DFT results

Ag4Au4SeS3 (Cm, monoclinic) | HSE06 hybrid DFT | volume 25 Å³/atom
fcc Cu, +1% uniaxial strain along [110] | r2SCAN+D3(BJ) | volume 11 Å³/atom; vs measured: unstrained Cu (Fm-3m): volume 11.81 Å³/atom (diffraction)
AlB2-type NbB2 (P6/mmm) | DFT (PBEsol) | volume 9 Å³/atom
FrCdICl2 (P4/mmm, tetragonal) | optPBE-vdW | volume 35 Å³/atom
Sn4SSeTe2 (R-3m, rhombohedral), at 3 GPa | PET-OMat-S (machine-learned potential) | volume 28 Å³/atom
LaNi2PN (Cmcm, orthorhombic) | DFT (PBEsol) | volume 13 Å³/atom
Sc4Sb3Se (Pmm2) | r2SCAN+SOC | volume 25 Å³/atom
SrMgPdSnGe (C2221, orthorhombic) | r2SCAN meta-GGA | volume 23 Å³/atom